First-principles data

Compound, Symmetry, Case, Functional, Remark, net magnetic moment μ [μB per atom], observed
GePdRu, P4/nmm, -, PBE, doubtful, 0.05, -
LiTiV2O6, Cm, -, r2SCAN, -, 0.30, -
CrF3, R-3c, "+3.6% biaxial strain in the (0001) plane, other dimensions held", PBEsol+U, -, 0.75, -
IrCoCuAl, F-43m, -, LDA, -, 0.23, -
Pt2Se6V, C2/m, -4.5% biaxial strain in the (001) plane, PBE+D3(BJ), -, 0.14, -
GdNiRuSi2, I-4m2, -, r2SCAN, -, 1.45, -
InMnO3, P63/mmc, spins ferromagnetic, PBE, -, 0.76, -
B20 MnSi, -, -, optB88-vdW, -, 0.46, "saturation moment per atom = 0.2 μB (cubic B20, single crystal, SQUID magnetometry)"
La2NiO6Sn, P21/c, -, PBE, -, 0.20, -
CrN3Ti2, C2/c, -, PBEsol, -, 0.27, -
F8MnNiRb2, P21/c, -, PBE+U, -, 0.42, -
Cu2O8SSe, Amm2, -2% biaxial strain in the (001) plane, PBEsol, -, 0.17, -
Gd2IrPdSi2, Pmc21, -, PBE+U, -, 2.40, -
HgMn3Te4, P-3m1, spins ferromagnetic, PBEsol, -, 1.37, -
CoCuNiO4, Pnma, -, r2SCAN, -, 0.28, -
FeLiO4Pd2, P4/nmm, -, r2SCAN, -, 0.00, -